1. Rh (space group Fm-3m), at 5 GPa: CHGNet 0.3.0 (machine-learned potential) volume 14.0 Å³ per atom [expt.: Rh (Fm-3m) at ambient pressure: volume = 13.75 Å³/atom (diffraction)]
2. MnSe$_2$O$_6$ (space group P2$_1$/c), +1.5% uniaxial strain parallel to [001]: PET-OMat-S (machine-learned potential) volume 14.8 Å³ per atom